Computed values

At the DFT-PBE level, monoclinic NbBi2Y4SbO14 (No. 12) shows a lattice constant a of 13.25 Å, a lattice constant b of 7.493 Å, a lattice constant c of 7.668 Å, a density of 6.478 g/cm³, a mean distance to the nearest neighbour of 2.124 Å and a β of the conventional cell of 125.3 °.
According to DFT-PBEsol, trigonal NiPt2Co (No. 156) (-3% biaxial strain in the (0001) plane) has a lattice constant a of 2.584 Å, a lattice constant c of 8.733 Å, a density of 16.70 g/cm³, a mean distance to the nearest neighbour of 2.495 Å, a shortest distance from Pt to its first shell of neighbours of 2.584 Å and a longest distance from Pt to its first shell of neighbours of 2.931 Å.
At the DFT-PBE level, tetragonal PdPtCo2 (No. 99) shows a lattice constant a of 2.679 Å, a lattice constant c of 22.45 Å, a density of 12.97 g/cm³, a mean distance to the nearest neighbour of 2.659 Å, a shortest distance from Pd to its first shell of neighbours of 2.657 Å and a longest distance from Pd to its first shell of neighbours of 2.679 Å.
At the DFT-PBE level, a sheet of MoWTe4 shows a lattice constant a of 3.559 Å, a lattice constant b of 6.165 Å, a mean distance to the nearest neighbour of 2.739 Å, a height between the outermost atoms of 3.627 Å, a shortest distance from Te to its first shell of neighbours of 2.738 Å and a longest distance from Te to its first shell of neighbours of 2.742 Å.
According to DFT-r2SCAN, stannite Cu2CdSnSe4 (I-42m) has a lattice constant a of 5.856 Å, a lattice constant c of 11.47 Å, a density of 5.691 g/cm³ and a mean distance to the nearest neighbour of 2.473 Å. Measurements on Cu2CdSnSe4 (I-42m) find a = 5.826 Å (tetragonal) and a density of 5.78 g/cm³ (tetragonal, calculated from lattice parameters, X-ray).
According to PBE+D3(BJ), hexagonal WSeTe (No. 187) (-0.75% biaxial strain in the (0001) plane) has a lattice constant a of 3.359 Å, a lattice constant c of 13.32 Å, a density of 9.960 g/cm³, a mean distance to the nearest neighbour of 2.627 Å, a shortest distance from Se to its first shell of neighbours of 2.550 Å and a longest distance from Se to its first shell of neighbours of 2.550 Å.
At the DFT-r2SCAN level, α-Sr2VO4 (I4/mmm) shows a lattice constant a of 3.800 Å, a lattice constant c of 12.73 Å, a density of 5.242 g/cm³, a mean distance to the nearest neighbour of 2.100 Å, a shortest distance from V to its first shell of neighbours of 1.900 Å and a longest distance from V to its first shell of neighbours of 2.004 Å. In experiments on it, a = 3.839, c = 12.548 Å (powder, 305 K, synchrotron XRD).
According to DFT-PBEsol, MnFeNi6 (P4/mmm) has a lattice constant a of 3.500 Å, a lattice constant c of 6.998 Å, a density of 8.967 g/cm³ and a mean distance to the nearest neighbour of 2.461 Å.